Computed values

Task: estimate the HSE result for LiAg3Cd2Ge2S4Se4 in C2.
Answer: mean Li-site bond distance (CN = 4) 2.505 Å

Task: estimate the GGA-PBEsol result for Sn₂FeBa₃O₉ in P3̄m1.
Answer: average volume per atom 13 Å3/atom

Task: estimate the SevenNet-l3i5 (machine-learned potential) result for MoCo₆Nb in P4/mmm (remark: without LO-TO splitting).
Answer: highest phonon wavenumber at q = 0 (without LO–TO splitting) 243 cm^-1

Q: What does HSE give for InPu₂Si in P4/mmm (remark: not the ground state; doubtful: it relaxed to a cell whose proportions differ from the given one's by over 8%)?
A: The electronic DOS in a window of about ±0.4 eV centered on the Fermi energy is 0.533 states/eV per atom and the largest single-site spin moment (m_max) is 5.173 μ_B.

Task: estimate the r²SCAN result for Ni₃Pd₃GeSi₅ in P4mm.
Answer: unit-cell edge length a 3.275 Å, lattice parameter c 14.64 Å, density 7.491 g/cc and average nearest-neighbor distance 2.360 Å

Q: What does HSE give for RuYPO in P4/nmm ((001) plane strained biaxially by -1%)?
A: The calculated band gap Eg is 0.0 eV.

Task: estimate the r²SCAN result for Hf₃GeO in Cmcm (uniaxial strain ε = +1.2% along [100]).
Answer: calculated band gap Eg 0.0 eV

Q: What does rVV10 give for CClN in I4mm (under 4 GPa)?
A: The average volume per atom is 18 Å3/atom.
In experiments on CClN (Pmmn) at ambient pressure, the volume is 21.63 Å³/atom (diffraction).